Computed values

With BEEF-vdW, we obtain for orthorhombic MoKCsOF5 (space group #44) (+2% biaxial strain parallel to (010)) a largest local magnetic moment (spin contribution) of 0.871 μ_B.
Calculations on monoclinic Nb2Y5O12 (space group #12) (-2% biaxial strain parallel to (001)) with r²SCAN yield a near-Fermi-level density of states (DOS, window half-width ≈ 0.4 eV) of 0.073 states/eV per atom, a strain energy of 10.95 meV/atom and a mean in-plane stress σ∥ (positive = tensile) of -6.436 GPa.
As measured, ICl3 (P-1) at ambient pressure has a volume of 29.24 Å³/atom (123 K, diffraction). Calculations on ICl3 (space group P-1) (at 1 GPa) with CHGNet 0.3.0+D3(BJ) (machine-learned potential) yield an average volume per atom of 26.6 Å3/atom.
Calculations on cubic NiTi7 (space group #229) with PET-OMat-S (machine-learned potential) yield a wavenumber of the lowest-lying optical phonon at the Brillouin zone centre (negative if imaginary) of -144.8 cm-1.
Experiment gives GdRbS2 (R-3m) a volume of 27.92 Å³/atom (293 K, diffraction). With GGA-PBEsol, we obtain for hexagonal GdRbS2 (space group #194) an average volume per atom of 27.0 Å3/atom.
With GFN1-xTB (tight binding), we obtain for hexagonal TiO (space group #189) (+1.5% biaxial strain parallel to (0001)) a near-Fermi-level density of states (DOS, window half-width ≈ 0.2 eV) of 0.958 states/eV per atom, a strain energy of 5.585 meV/atom and a mean in-plane stress σ∥ (positive = tensile) of 5.161 GPa.
With r²SCAN, we obtain for monoclinic Bi4Ag2Au (space group #12) an average volume per atom of 26.5 Å3/atom.
With HSE, we obtain for B2 FeSi (ε = -1.5% along [001], all other strain components zero) a near-Fermi-level density of states (DOS, window half-width ≈ 0.2 eV) of 0.050 states/eV per atom, a strain energy of 4.267 meV/atom and a uniaxial stress (+ tensile, − compressive) of -9.331 GPa.
With PET-OMAD-S (machine-learned potential), we obtain for rhombohedral GaMo3Nb3Ge (space group #146) a ΔEf of -0.26 eV per atom.
With r²SCAN, we obtain for monoclinic Zr5RuN5 (space group #12) (+1.5% strain applied along the [100] axis) a unit-cell parameter a of 10.21 angstrom, a length of lattice vector b of 4.581 angstrom, a cell parameter along the c axis of 6.406 angstrom, a calculated density of 7.363 g cm⁻³, a nearest-neighbor distance averaged over all atoms of 2.218 angstrom and a shortest Ru nearest-neighbour distance of 2.260 angstrom.
Calculations on rhombohedral Sr2SbI (space group #166) with GGA-PBEsol yield a θD from the mean sound velocity of 173.8 K.
With TPSS, we obtain for monoclinic ordered Sb2S0.5Se2.5 (space group #12) (-2.4% biaxial strain parallel to (001)) a near-Fermi-level density of states (DOS, window half-width ≈ 0.2 eV) of 0.176 states/eV per atom.
With r²SCAN+D3(BJ), we obtain for W3S2Se2Te2 (space group P3m1) (at 0.5 GPa) a calculated band gap Eg of 0.68 eV.
Calculations on orthorhombic YBO2Se (space group #36) (-1.2% strain applied along the [010] axis) with GGA-PBEsol (remark: doubtful) yield a mh* (harmonic average over directions) of 0.675 m0.
Calculations on monoclinic C18H10I2N2 (space group #14) with r²SCAN+D3(BJ) yield a ΔEf of -0.03 eV per atom.
With GGA-PBEsol, we obtain for tetragonal AlTlRh4Sc2 (space group #123) a ΔEf of -0.84 eV per atom.